Ga₂Al₃PBi₄ (R3m) by HISS => V/N 28.9 Å³/atom
hexagonal Mn₃Ge (P6₃/mmc), -1.5% uniaxial strain along [0001] by r²SCAN => V/N 14.0 Å³/atom
NiCo₂Al₃ (P4/mmm) by PBEsol => V/N 11.4 Å³/atom
TlInRuH₆ (P312) by LDA => V/N 11.8 Å³/atom
CaWSeO₃ (P1) by PET-OMAD-S (machine-learned potential) => V/N 16.9 Å³/atom
In₃AlSb₄ (R3m) by PET-MAD-S 1.6 (machine-learned potential) => V/N 33.5 Å³/atom
Mg2HfZr3In6 (I4mm), at 3 GPa by TM => V/N 20.8 Å³/atom
SrPtZn2Ga (Imm2) by LDA => V/N 18.9 Å³/atom
CsScSeTe (R3m) by MACE-MPA-0 (machine-learned potential) => V/N 33.2 Å³/atom
ScIrCoIn (I-4m2) by PBEsol => V/N 15.4 Å³/atom
PtAu (R-3m) by MACE-MPA-0 (machine-learned potential) => V/N 16.7 Å³/atom
tantalum dioxyfluoride (TaO₂F) (Imma) by SevenNet-0 (machine-learned potential) => V/N 15.6 Å³/atom
ZrRhPdAg (Pmmm) by r²SCAN => V/N 16.3 Å³/atom
TaNb₃CN₃ (P4mm) by vdW-DF3-opt2 => V/N 10.8 Å³/atom
NbNi₂In (Fm-3m) by PET-OMat-S (machine-learned potential) => V/N 14.8 Å³/atom
Hf₂Ru (I4/mmm) by r²SCAN => V/N 18.4 Å³/atom
Ge₄AsP₃Se₄ (P1) by r²SCAN+D3(BJ) => V/N 23.9 Å³/atom
CdInAsS (R3m) by r²SCAN => V/N 27.1 Å³/atom
CaPd₂As₂P₂ (Immm) by HSE06 => V/N 20.7 Å³/atom
TiAlH₆ (R-3) by r²SCAN (remark: doubtful: it relaxed to a cell whose proportions differ from the given one's by over 8%) => V/N 8.2 Å³/atom
cerium oxyselenide (Ce₂O₂Se) (P-3m1) by MACE-MPA-0 (machine-learned potential) => V/N 19.3 Å³/atom
bismuth copper oxytelluride (BiCuOTe) (P4/nmm) by PBEsol => V/N 19.0 Å³/atom
TaNb₂S₆ (Cm) by LDA => V/N 18.1 Å³/atom
Zr₂AuGa (Pmmm) by HSE06 => V/N 19.1 Å³/atom
Ca₃AlO (Pm-3m), +1% uniaxial strain along [110] by PBEsol (remark: doubtful: the k-mesh, or the interpolation on it, may be too coarse) => V/N 22.0 Å³/atom
ZrTiTe₄ (C2/m), +1.2% uniaxial strain along [100] by r²SCAN+D3(BJ) => V/N 29.2 Å³/atom
HfTaSi (Ima2) by PET-OMat-S (machine-learned potential) => V/N 17.3 Å³/atom
Ru₂N (Pnnm) by r²SCAN => V/N 11.5 Å³/atom
Be2CdHgSe4 (I-4) by MACE-MPA-0+D3(BJ) (machine-learned potential) => V/N 22.0 Å³/atom
Ba₅SrZrO₈ (Immm) by PBEsol => V/N 19.7 Å³/atom
Zn₂Sn₂P₃Sb (C2) by SevenNet-0 (machine-learned potential) => V/N 25.2 Å³/atom
Ag₃In (I4/mmm) by PET-OMat-S (machine-learned potential) => V/N 19.0 Å³/atom [experiment: Ag3In (Pm-3m): volume 17.79 Å³/atom (diffraction)]